1. ZnCdMgS3 (P3m1, No. 156), point defect Br_S (next to 3 Cd and 3 Zn), 1-in-12 replacement: PBE+D3 (remark: doubtful: it includes the strain energy of another functional's geometry) substitutional energy 0.4 eV
2. TiZrSi2 (Pmn2_1, No. 31): DFT-PBEsol formation energy -0.9 eV per atom
3. MnB2 (P6/mmm, No. 191): DFT-PBE (remark: not the ground state) length of lattice vector a 2.985 Å, c lattice constant 2.935 Å, density 5.614 g cm⁻³, ⟨dNN⟩ 1.903 Å, average distance d_avg from Mn to the 12 nearest atoms 2.263 Å [experiment: a = 3.009, c = 3.037 Å (hexagonal), density = 5.37 g/cm³ (X-ray density)]
4. Te6O11Br2 (Cmcm, No. 63): r2SCAN+D3(BJ) length of lattice vector a 11.84 Å, b 6.897 Å, c lattice constant 15.56 Å [experiment: a = 11.816, b = 6.88, c = 15.823 Å (diffraction, on the paper's own axes)]
5. Pb5Se4Te (C2/m, No. 12), (110) surface, slab thickness = 8.2 Å: DFT-HSE06 EA 3.5 eV
6. Mg3NiC4 (Immm), (010) surface, 10.8 Å film: DFT-PBE calculated VBM–CBM gap 0.0 eV
7. vacancy-ordered double perovskite TiRb2Cl6 (Fm-3m, No. 225), (111) surface, slab thickness = 5.7 Å: DFT (LDA) calculated VBM–CBM gap 2.2 eV
8. CuAu-type GaInP2: PW91 (remark: doubtful: it includes the strain energy of another functional's geometry) ΔH_mix relative to GaP (F-43m) and InP (F-43m) 25.21 meV per atom
9. GeC5 (P3m1, No. 156), (11-20) surface, slab thickness = 8.3 Å: HSE03 VBM depth below vacuum 5.2 eV
10. rutile VO2 (P4_2/mnm, No. 136): DFT-PBEsol near-Fermi-level density of states (DOS, window half-width ≈ 0.2 eV) 0.503 states/eV per atom, spin polarisation of the electronic states near the Fermi level 83.01 %, maximum site-projected spin moment 1.015 μB
11. Al3InSc2N6 (P31m, No. 157), point defect Ge_N (next to 3 Al and 1 In), 1-in-18 replacement: TPSS cell spin magnetic moment 1 μB, maximum site-projected spin moment 0.276 μB
12. Co3Ni2Cu (P-3m1), Fe substituting for Co (next to 9 Co and 3 Ni), 16.7% Fe: WC near-Fermi-level density of states (DOS, window half-width ≈ 0.4 eV) 1.028 states/eV per atom, spin polarisation of the electronic states near the Fermi level -56.62 %, cell spin magnetic moment 12.91 μB, maximum site-projected spin moment 2.530 μB
13. Hf4ZrSe10 (C2/m), sheet, 1 layer: PET-OMAD-S+D3(BJ) (machine-learned potential) cleavage energy 0.7 J m⁻²
14. CdZnSnO4 (Imma), neutral Zn vacancy, 28-atom cell, from the pure elements: DFT-PBEsol formation energy 5.5 eV
15. rock-salt MgSe, (001) surface, slab thickness = 8.2 Å: HSE06@PBE EA 3.2 eV
16. Pb5SSe4 (I4/mmm, No. 139), (110) surface, slab thickness = 6.1 Å: DFT-PBEsol ⟨dNN⟩ 2.787 Å, slab thickness d between the centres of the outermost atoms 2.915 Å, minimum atomic pair distance r_min 2.670 Å